Calculated properties

Task: estimate the r2SCAN+U result for LiVF3 (Cmc21).
Answer: volume 11.2 Å^3/atom

Task: estimate the r²SCAN result for Mg5Tl (Cm).
Answer: volume 23.2 Å^3/atom

Q: What does r2SCAN+rVV10 give for LiCuNbBr7 (P1)?
A: The volume is 26.7 Å^3/atom.

Task: estimate the r2SCAN+rVV10 result for La2SCl2 (R-3m).
Answer: volume 27.8 Å^3/atom

Task: estimate the r2SCAN+rVV10 result for Sn2OI2 (C2/m).
Answer: volume 35.9 Å^3/atom

Task: estimate the r2SCAN+D4 result for Si3F10 (Cm).
Answer: volume 14.8 Å^3/atom

Q: What does r²SCAN give for 2H-LiTaSe2 (P63/mmc)?
A: The volume is 18.0 Å^3/atom.

Q: What does r²SCAN give for MnFe (Pm-3m)?
A: The volume is 12.7 Å^3/atom.

Task: estimate the r²SCAN result for HoPd2Si2 (I4/mmm).
Answer: volume 16.8 Å^3/atom
When it is measured, the volume is 17.34 Å³/atom (diffraction).

Q: What does r²SCAN give for Nb2W7In (P4/mmm) (NSP calculation)?
A: The volume is 16.9 Å^3/atom.

Q: What does r2SCAN+U give for MnU2O6 (C2/m)?
A: The volume is 12.6 Å^3/atom.

Q: What does r²SCAN give for Ba3Ge15Si8 (P4_2/mmc)?
A: The volume is 23.5 Å^3/atom.

Q: What does r²SCAN give for LiEu2Ge3 (C2/m)?
A: The volume is 22.9 Å^3/atom.
In experiments on LiEu2Ge3 (Pnnm), the volume is 24.29 Å³/atom (293 K, diffraction).

Q: What does r²SCAN give for ThSiN3 (P2_1/c)?
A: The volume is 12.2 Å^3/atom.

Q: What does r2SCAN+D4 give for (SOCl2)(POCl3) (P2_1)?
A: The volume is 25.2 Å^3/atom.

Q: What does r²SCAN give for CsSn2BS6 (P1)?
A: The volume is 26.2 Å^3/atom.